Within DFT (r2SCAN), CuTi2Te4 (Fd-3m) is found to have an elastic shear modulus of 25 GPa and a Young's modulus E of 65 GPa.
Within DFT (r2SCAN), LiCuVO4 (Imma) is found to have an elastic shear modulus of 52 GPa and a Young's modulus E of 134 GPa.
Ta20Os7Au3 (Amm2) was studied in DFT (r2SCAN), where its elastic shear modulus equals 111 GPa and its Young's modulus E equals 291 GPa.
Within DFT (r2SCAN), Ti8Ta18Mn (Im-3m) is found to have an elastic shear modulus of 53 GPa and a Young's modulus E of 142 GPa.
In4Os3TcO14 (R-3m) was studied in DFT (r2SCAN), where its elastic shear modulus equals 92 GPa and its Young's modulus E equals 239 GPa.
Within r2SCAN+U+rVV10, Mn2HfSi2O9 (Cm) is found to have an elastic shear modulus of 50.2 GPa and a Young's modulus E of 123 GPa.
Within r2SCAN+U, YCu3InTc3O12 (R-3) is found to have an elastic shear modulus of 90 GPa and a Young's modulus E of 236 GPa.
Hf3Sb (Pm-3n) was studied in DFT (r2SCAN), where its elastic shear modulus equals 30.6 GPa and its Young's modulus E equals 84.5 GPa.
hexagonal LiZnSb (P6_3mc) was studied in r2SCAN+rVV10, where its elastic shear modulus equals 33 GPa and its Young's modulus E equals 81 GPa.
Within DFT (r2SCAN), 211 MAX phase Ti2AlC is found to have an elastic shear modulus of 123.4 GPa and a Young's modulus E of 289 GPa. In the lab, it shows a shear modulus of 118 GPa and a Young's modulus of 277 GPa (polycrystal, ultrasonic speeds of sound).
Within DFT (r2SCAN), PdTe2 (R-3m) is found to have an elastic shear modulus of 13 GPa and a Young's modulus E of 35 GPa.
Mg2MnNi2Ga (C2) was studied in DFT (r2SCAN), where its elastic shear modulus equals 55 GPa and its Young's modulus E equals 138 GPa.
Within r2SCAN+rVV10, K2BaTe2 (P-3m1) is found to have an elastic shear modulus of 9 GPa and a Young's modulus E of 24 GPa.
Ag2Th2N2TeSe (P4/nmm) was studied in DFT (r2SCAN), where its elastic shear modulus equals 41 GPa and its Young's modulus E equals 105 GPa.
Within DFT (r2SCAN), Co3Pt (Pm-3m) is found to have an elastic shear modulus of 100 GPa and a Young's modulus E of 259 GPa.
Ti2V3H (I-4m2) was studied in DFT (r2SCAN), where its elastic shear modulus equals 40 GPa and its Young's modulus E equals 107 GPa.
Within r2SCAN+rVV10, Cu3Pd(P2O7)2 (P-1) is found to have an elastic shear modulus of 40 GPa and a Young's modulus E of 98 GPa.
CuCdO2 (Cmme) was studied in r2SCAN+U, where its elastic shear modulus equals 46 GPa and its Young's modulus E equals 125 GPa.
Ca2ZrO4 (Pbam) was studied in DFT (r2SCAN), where its elastic shear modulus equals 74 GPa and its Young's modulus E equals 187 GPa.
Within r2SCAN+U, NaMn4FeW2O12 (P1) is found to have an elastic shear modulus of 54 GPa and a Young's modulus E of 144 GPa.
Within r2SCAN+D4, Li2HgCdBi2 (P2_1/m) is found to have an elastic shear modulus of 14 GPa and a Young's modulus E of 35 GPa.
BeB12N2 (R-3m) was studied in r2SCAN+rVV10, where its elastic shear modulus equals 216 GPa and its Young's modulus E equals 502 GPa.
Ba3Ti2O7 (Fmm2) was studied in DFT (r2SCAN), where its elastic shear modulus equals 53 GPa and its Young's modulus E equals 135 GPa.
Within DFT (r2SCAN), CsAg2Fe3F12 (P1) is found to have an elastic shear modulus of 15 GPa and a Young's modulus E of 38 GPa.